DFT results

KHBr2 (space group #166), -2.4% uniaxial strain along [1-100] by HSE06+BSE → Eb^exc of the direct-exciton ground state 1.241 eV, energy of the first bright exciton 4.385 eV, BSE refractive index at 589 nm 1.797
Na2RuCl6 (space group R-3), on the lattice of Na2RuBr6 by LDA → electronic DOS in a window of about ±0.2 eV centered on the Fermi energy 0.747 states/eV per atom, spin polarization near EF -99.94 %, highest spin moment of any atom 1.403 Bohr magnetons
TiAuIn2 (space group #123) by HSE12s+SOC → computed electronic band gap 0.00 eV
BaGeTeO6 (space group P-6c2) by GGA-PBEsol → computed electronic band gap 3.11 eV
TaMoSi4C6 (space group #156) by MACE-MPA-0 (machine-learned potential) → enthalpy of formation -0.01 eV per atom
Cs2CaCl2I2 (space group #139), +3% uniaxial strain along [100] by MACE-MPA-0 (machine-learned potential) → ΔE vs. the undeformed cell 3.158 meV/atom, longitudinal stress in uniaxial tension (+) or compression (−) 0.772 GPa
Ga4BAs5 (space group #119), +2% uniaxial strain along [100] by HSE06 → volume per atom 21.1 Å3/atom
CaZn4O5 (space group #12) by DD-RSH-CAM → computed electronic band gap 4.50 eV
KRb2F3 (space group I4/mmm) by HSE06 → ρ 2.479 g/cm³, mean NN distance 2.796 Å, a 4.902 Å, cell length c 14.89 Å, ⟨d⟩ from the Rb site to its 5 NNs 2.662 Å
wurtzite BP, -1.6% uniaxial strain along [11-20] by r²SCAN → ΔE vs. the undeformed cell 4.156 meV/atom, longitudinal stress in uniaxial tension (+) or compression (−) -7.062 GPa
TiCrRu5Ir (space group #38), at 12 GPa by r²SCAN → volume per atom 13.1 Å3/atom
Cd3In2GaP3Se3 (space group #8) by GGA-PBEsol → enthalpy of formation -0.39 eV per atom
YNi3Zn2 (space group #191), on the lattice of YNi3Cu2 by BEEF-vdW → electronic DOS in a window of about ±0.2 eV centered on the Fermi energy 0.580 states/eV per atom, highest spin moment of any atom 0.000 Bohr magnetons
MgIn2GeN4 (space group #82) by GGA-PBEsol → enthalpy of formation -0.34 eV per atom
β-cristobalite SiO2 (space group I-42d), +3% uniaxial strain along [100] by r²SCAN → lowest optical-branch frequency at the BZ center (negative for an imaginary mode) 108.8 1/cm
TaNi5 (space group #189), -4.5% uniaxial strain along [0001] by GGA-PBEsol (remark: without LO-TO splitting) → highest-frequency Γ mode without LO–TO splitting 346 1/cm
ordered Sn0.5Ge1.5C (space group #156), +1.6% biaxial strain in the (0001) plane by r²SCAN (remark: without LO-TO splitting) → highest-frequency Γ mode without LO–TO splitting 654 1/cm
ScPt6Al (space group #123) by PET-OMat-S (machine-learned potential) → volume per atom 15.5 Å3/atom
MoIr (space group P4/mmm) by LDA → volume per atom 14.4 Å3/atom [measured: MoIr (Pmma): volume 14.64 Å³/atom (diffraction)]
ZnSi (space group #166), on the lattice of ZnAl by BEEF-vdW → electronic DOS in a window of about ±0.2 eV centered on the Fermi energy 0.403 states/eV per atom, polarization-averaged intraband plasma energy 11.37 eV, Drude plasma frequency for light polarized in the basal plane 11.46 eV, ħω_p,c 11.18 eV, bulk resistivity × MFP, directional mean 5.524 10⁻¹⁶ Ω m², basal-plane ρλ 5.430 10⁻¹⁶ Ω m²
ordered Ba0.75Sr0.25O (space group #221), +4.5% shear strain between [110] and [001] by r²SCAN (remark: without LO-TO splitting) → highest-frequency Γ mode without LO–TO splitting 238 1/cm
TaB2 (space group #194) by HISS (remark: without LO-TO splitting) → highest-frequency Γ mode without LO–TO splitting 932 1/cm
CaMg5Se6 (space group #8) by rMS-RPBEl (remark: doubtful) → hole effective mass mh* harmonically averaged over directions 0.828 m₀
Ag2TiSe3 (space group #44) by GGA-PBEsol → lowest optical-branch frequency at the BZ center (negative for an imaginary mode) 31.76 1/cm
Mg2SiO4 (space group #164), +2.4% uniaxial strain along [1-100] by GGA-PBEsol → computed electronic band gap 4.61 eV [measured: unstrained Mg2SiO4 (forsterite, Pnma): optical gap 7.5 eV (single crystal, onset of absorption, possibly excitonic, band gap may be higher, optical transmission)]
NaLaS2 (space group #166) by HSE06 → computed electronic band gap 3.40 eV
V3Cu (space group #65), at 5 GPa by PET-OMat-S (machine-learned potential) (remark: without LO-TO splitting) → highest-frequency Γ mode without LO–TO splitting 284 1/cm
AgScTe2 (space group #115) by PET-OMat-S (machine-learned potential) → volume per atom 34.5 Å3/atom
ordered ZnS0.25Se0.75 (space group #156), -0.5% biaxial strain in the (0001) plane by HSE06 → volume per atom 22.2 Å3/atom
IrIn6 (space group #123), -3% biaxial strain in the (110) plane by GGA-PBEsol → volume per atom 23.0 Å3/atom
BeP (space group #12) by HSE06 → electronic DOS in a window of about ±0.2 eV centered on the Fermi energy 0.113 states/eV per atom
ScY2AlN4 (space group #10) by r²SCAN → ⟨d⟩ from the Y site to its 6 NNs 2.378 Å